Computed values

Yb2CCl2 (space group P-3m1) / the Hubbard-I limit (on PBEsol, with multiplets scaled to measurement) / charge transfer energy Δ<sub>CT</sub> from the occupied bands to the 4f shell: 2.0 eV / mean lanthanide oxidation state in the Hubbard-I limit: 3
Sr<sub>2</sub>EuSbO<sub>6</sub> (space group Fm-3m) / the Hubbard-I limit (on PBEsol, with multiplets scaled to measurement) / charge transfer energy Δ<sub>CT</sub> from the occupied bands to the 4f shell: 3.6 eV / mean lanthanide oxidation state in the Hubbard-I limit: 3
NaEuTiO<sub>4</sub> (space group Cmcm) / the Hubbard-I limit (on PBEsol, with multiplets scaled to measurement) / charge transfer energy Δ<sub>CT</sub> from the occupied bands to the 4f shell: 3.39 eV / mean lanthanide oxidation state in the Hubbard-I limit: 3
EuBeSbO<sub>5</sub> (space group C2/c) / the Hubbard-I limit (on PBEsol, with multiplets scaled to measurement) / charge transfer energy Δ<sub>CT</sub> from the occupied bands to the 4f shell: 3.24 eV / mean lanthanide oxidation state in the Hubbard-I limit: 3
LiEuOSe (space group P4/nmm) / the Hubbard-I limit (on PBEsol, with multiplets scaled to measurement) / charge transfer energy Δ<sub>CT</sub> from the occupied bands to the 4f shell: 2.6 eV / mean lanthanide oxidation state in the Hubbard-I limit: 3
europium(III) oxybromide (space group P4/nmm) / the Hubbard-I limit (on PBEsol, with multiplets scaled to measurement) / charge transfer energy Δ<sub>CT</sub> from the occupied bands to the 4f shell: 2.9 eV / mean lanthanide oxidation state in the Hubbard-I limit: 3
double perovskite Sr<sub>2</sub>YbSbO<sub>6</sub> / the Hubbard-I limit (on PBEsol, with multiplets scaled to measurement) / charge transfer energy Δ<sub>CT</sub> from the occupied bands to the 4f shell: 4.1 eV / mean lanthanide oxidation state in the Hubbard-I limit: 3
EuOS (space group Cmce) / the Hubbard-I limit (on PBEsol, with multiplets scaled to measurement) / charge transfer energy Δ<sub>CT</sub> from the occupied bands to the 4f shell: 2.55 eV / mean lanthanide oxidation state in the Hubbard-I limit: 3